Computed values

CuMnVS4 [Imma]; r²SCAN; B$_{0}$: 93 GPa
BaHfPt intermetallic [P4/nmm, No. 129]; r²SCAN; Fermi-level density of states: 1.00 per eV per atom
YNiGa$_{4}$ intermetallic [Cmcm, No. 63]; r²SCAN; yttrium electric field gradient (V$_{zz}$): 4.67 ×10²¹ V/m²; Y quadrupolar asymmetry parameter η$_{Q}$: 0.12; nickel electric field gradient (V$_{zz}$): -1.70 ×10²¹ V/m²; Ni quadrupolar asymmetry parameter η$_{Q}$: 0.26; magnitude of C$_{Q}$(Ni): 6.67 MHz; frequency of the uppermost Ni NQR line: 3.37 MHz
ZnCl$_{2}$ (zinc(II) chloride) [I$\bar{4}$2d, No. 122]; r2SCAN+rVV10; electron eff. mass (ab plane): 0.44 mₑ; electron effective mass m$_{e}$* along the c direction: 0.44 mₑ
CaAgGa$_{2}$Al$_{2}$ intermetallic [P$\bar{3}$m1, No. 164]; r²SCAN; shortest Ga–Al bond length: 2.57 angstrom; shortest Ag–Al bond length: 2.85 angstrom; shortest Ca–Ga bond length: 3.07 angstrom
Ta$_{3}$Te$_{2}$S$_{4}$ [P3m1, No. 156]; r2SCAN+rVV10; shortest Ta–S bond length: 2.48 angstrom; shortest Ta–Te bond length: 2.78 angstrom
MnFeCoGa intermetallic [Pmmm, No. 47]; r²SCAN; saturation magnetisation μ_0M_s: 1.73 T; spin polarization at the Fermi level: -50 % [experiment: MnFeCoGa (F-43m): saturation moment per atom = 0.8 μB (5 K, SQUID magnetometry)]
CaMg$_{2}$MoN$_{4}$ (calcium magnesium molybdenum nitride) [Pmn2$_{1}$, No. 31]; r2SCAN with spin–orbit coupling; valence-band spin-splitting energy: 0.00 meV; spin-orbit-induced spin splitting in the conduction band: 0.00 meV
V$_{2}$PtC (vanadium platinum carbide) [R$\bar{3}$m, No. 166]; r²SCAN; reflectance trough wavelength: 450 nm; reflectance R(λ$_{dip}$): 53 %
ordered K$_{2}$Se$_{0.5}$S$_{0.5}$ [R$\bar{3}$m, No. 166]; HSE; calculated VBM–CBM gap: 3.11 eV
SrHfAs2 [R3m]; HSE; calculated VBM–CBM gap: 0.00 eV
YMg2Au4In [R-3m]; r²SCAN; V/N: 20.1 Å3/atom
C$_{10}$H$_{13}$BiCl$_{2}$O$_{2}$ [P$\bar{1}$, No. 2]; r2SCAN+rVV10; electron effective mass at 17° from the b axis: 5.5 mₑ; m$_{e}$* (20° from c*): 8.0 mₑ; electron effective mass along an axis tilted 21 degrees from [1$\bar{1}$1]: 12 mₑ
YMg2GeN [P4/mmm]; r²SCAN; imaginary dielectric function ε$_{2}$ (interband only) at 0.5 eV: 16; imaginary dielectric function ε$_{2}$ (interband only) at 0.75 eV: 12; imaginary dielectric function ε$_{2}$ (interband only) at 1 eV: 11; imaginary dielectric function ε$_{2}$ (interband only) at 1.25 eV: 11; imaginary dielectric function ε$_{2}$ (interband only) at 1.5 eV: 9.8; imaginary dielectric function ε$_{2}$ (interband only) at 2 eV: 12
CsLiSe (cesium lithium selenide) [P4/nmm, No. 129]; r2SCAN+rVV10; formation energy relative to the convex hull: 0.0 meV atom⁻¹; cohesive energy (E$_{coh}$): 3.11 eV per atom; mass density: 4.28 g/cm3
La$_{2}$NiPdO$_{6}$ (lanthanum nickel palladium oxide) [C2/m, No. 12]; r2SCAN+U; V/N: 12.2 Å3/atom
lammerite (copper(II) orthoarsenate); HSE; calculated VBM–CBM gap: 3.87 eV
MgPt$_{6}$B$_{3}$ (magnesium platinum boride) [Cm, No. 8]; r²SCAN; average QTAIM atomic volume of Mg: 5.6 Å3; average QTAIM atomic volume of Pt: 18.7 Å3; average QTAIM atomic volume of B: 6.3 Å3
NaOH (caustic soda) [Pbcm, No. 57]; r²SCAN; E$_{form}$: -1.44 eV per atom [experiment: NaOH (rhombic, Cmcm): formation enthalpy = -425 kJ/mol (298 K)]
Sc$_{3}$Zn$_{4}$Ga$_{4}$ intermetallic [Immm, No. 71]; r²SCAN; B$_{0}$: 89 GPa
BaMn$_{3}$B$_{4}$O$_{12}$ [R32, No. 155]; r2SCAN+U; average QTAIM atomic volume of Ba: 20.7 Å3; average QTAIM atomic volume of Mn: 7.7 Å3; average QTAIM atomic volume of B: 1.6 Å3; average QTAIM atomic volume of O: 13.2 Å3
Co$_{7}$Pt$_{6}$ intermetallic [R$\bar{3}$m, No. 166]; r²SCAN; saturation magnetisation μ_0M_s: 1.11 T; spin polarization at the Fermi level: -69 %
Sr$_{3}$VN$_{3}$ (strontium vanadium nitride) [Cmcm, No. 63]; r²SCAN; electron DOS effective mass: 1.4 mₑ; effective density of states in the conduction band at 300 K: 4e+19 cm⁻³; spacing of the two lowest CBs: 0.13 eV; hole effective mass m$_{h}$*: 3.3 mₑ; hole DOS mass m$_{dh}$: 10 mₑ; 300 K effective density of valence-band states N$_{V}$: 8.5e+20 cm⁻³
Mn$_{6}$OF$_{11}$ [Cm, No. 8]; r2SCAN+U; E$_{form}$: -2.83 eV per atom